Simulation summary

| formula | space group | theory | remark | calculated E_g [eV] | measured |
|---|---|---|---|---|---|
| orthorhombic BaZnOS | Cmcm, No. 63 | r2SCAN | - | 2.7 | band gap 3.9 eV (powder, diffuse reflectance) |
| Ca3Al3TaSi2O14 | P321 | r2SCAN | - | 5.3 | - |
| tetragonal PbVO3 | P4mm, No. 99 | r²SCAN+U | - | 1.7 | - |
| monoclinic AgBSe2 | C2/c, No. 15 | r²SCAN+rVV10 | - | 1.4 | - |
| tetragonal RbK2Mn2F7 | I4/mmm, No. 139 | r²SCAN+U | - | 4.1 | - |
| tetragonal AgAlSe2 | P-4m2, No. 115 | r²SCAN+rVV10 | - | 1.3 | AgAlSe2 (I-42d): band gap 2.55 eV |
| SrCu(SeO3)2 | C2/c | r2SCAN | - | 1.8 | - |
| cubic BaB6 | Pm-3m, No. 221 | r2SCAN | - | 0.0 | - |
| NaC3H2O3N3·H2O | P-1 | r²SCAN+rVV10 | - | 5.2 | optical gap 5.06 eV (powder, UV/Vis absorption edge) |
| monoclinic KNa3WO5 | C2/m, No. 12 | r2SCAN | - | 4.3 | - |
| monoclinic Ag3Mg2PtO6 | C2/m, No. 12 | r2SCAN | - | 0.0 | - |
| rhombohedral Ag2PtF6 | R-3, No. 148 | r²SCAN+rVV10 | - | 2.6 | - |
| orthorhombic ordered Sr0.75Ca0.25Se | Cmmm, No. 65 | r²SCAN+rVV10 | - | 2.5 | - |
| orthorhombic BeBr2 | Ibam, No. 72 | r²SCAN+rVV10 | - | 5.8 | - |
| huntite-type ErFe3(BO3)4 | R32, No. 155 | r²SCAN+U | 4f levels left out | 2.7 | - |
| tetragonal Sr2Ti2As2OF2 | I4/mmm, No. 139 | r2SCAN | - | 0.2 | - |